compound	space group	system	theory	remark	result	measured
Y₃ScIr₄	P4/mmm	-	r²SCAN	-	average DOS within approximately ±0.2 eV of the Fermi level 0.297 states/eV per atom	-
BrCl	Cmcm	-1% biaxial strain in the (100) plane	r2SCAN+D3(BJ)	doubtful: it relaxed to a cell whose proportions differ from the given one's by over 8%	lowest optical phonon frequency at Γ (imaginary shown as negative) 33.99 1/cm	-
L10 TaIr	-	-	rSCAN	-	V/N 15.9 A^3/atom	TaIr (Pmma): volume 15.47 Å³/atom (diffraction)
AlB₄N₅	Imm2	at 12 GPa	HSE06+BSE	-	refractive index at 589 nm including excitonic effects 2.146	-
IrSi2	Pnnm	-	GGA-PBEsol	-	average DOS within approximately ±0.4 eV of the Fermi level 0.339 states/eV per atom; Voigt–Reuss–Hill shear modulus 85.86 GPa; Young's modulus (Voigt–Reuss–Hill average) 223.0 GPa; ω_max(Γ) of the simulation cell 468.0 1/cm; polycrystalline Poisson's ratio ν (Hill average) 0.299; polycrystalline P-wave velocity 5.781 km s⁻¹	-
SrBi2O6	P-31m	-	r2SCAN+D4	-	total (electronic + ionic) dielectric constant 10.7	-
Cu₂O₃	Fdd2	-	PET-OMAD-S (machine-learned potential)	-	V/N 9.7 A^3/atom	-
Cs₂TlPO₄	Imm2	-	MACE-MPA-0 (machine-learned potential)	-	formation energy from the elements -2.04 eV/atom	-
Al₃AsSb₂	I4̄m2	-	HLE16	-	average electronic part of the relative permittivity 9.341; isotropically averaged refractive index n(λ → ∞) 3.056	-
Sn₂HfS₂Se₄	P3m1	-	rVV10	-	lowest optical phonon frequency at Γ (imaginary shown as negative) 17.24 1/cm	-
IrCuAl₄	C2/m	-	GGA-PBEsol	-	polycrystalline P-wave velocity 5.532 km s⁻¹; polycrystalline transverse sound velocity 2.827 km s⁻¹; Θ_D (elastic) 390.8 K	-
ClF	P2₁/c	-	r2SCAN+D3(BJ)	without LO-TO splitting	highest phonon wavenumber at q = 0 (without LO–TO splitting) 692 1/cm	-
GaAlBiSb	Cc	+1.5% shear strain between [001] and [010]	r²SCAN	-	theoretical band gap E_g 0.17 eV	-
Cu₂SnBr₆	R3̄	at 4 GPa	rVV10	-	lowest optical phonon frequency at Γ (imaginary shown as negative) 39.88 1/cm	-
TiO3	Cmcm	-	HSE06+D3(BJ)	-	theoretical E_g (direct) 3.933 eV	-
SnHfTa₂S₈	P2/m	-	rVV10	-	average DOS within approximately ±0.4 eV of the Fermi level 0.407 states/eV per atom; Voigt–Reuss–Hill shear modulus 25.47 GPa; Young's modulus (Voigt–Reuss–Hill average) 62.97 GPa; polycrystalline Poisson's ratio ν (Hill average) 0.236	-
BeCN₂	I4̄m2	-	r²SCAN	-	theoretical band gap E_g 4.11 eV	-
ordered MgS₀.₆Se₀.₄	Cm	-1.2% biaxial strain in the (001) plane	GGA-PBEsol	without LO-TO splitting	highest phonon wavenumber at q = 0 (without LO–TO splitting) 366 1/cm	-
Ga3In2P4Sb	Cm	-	r²SCAN	without LO-TO splitting	highest phonon wavenumber at q = 0 (without LO–TO splitting) 363 1/cm	-
W₅Nb₃	P4̄m2	on the lattice of W5Mo3	GGA-PBEsol	-	ab-plane electron-phonon resistivity at 300 K 40.65 uOhm cm; c-axis ρ_e-ph at 300 K 37.97 uOhm cm; λ_ep 0.596; electron mean free path at 300 K 3.560 nm	-
AlNbO₄	Cmmm	+2% biaxial strain in the (100) plane, other dimensions held	DD-r2SCANH	-	theoretical E_g (direct) 3.749 eV	-
YScAu₂Ge₂	P3m1	-	MS-B86bl	-	theoretical band gap E_g 0.00 eV	-
NaFeO6I	P312	-	r²SCAN	-	total magnetic moment per atom 0.22 μB per atom	-
TaWS₃Te	P3m1	-	AM05	doubtful: it includes the strain energy of another functional's geometry	formation energy from the elements -0.71 eV/atom	-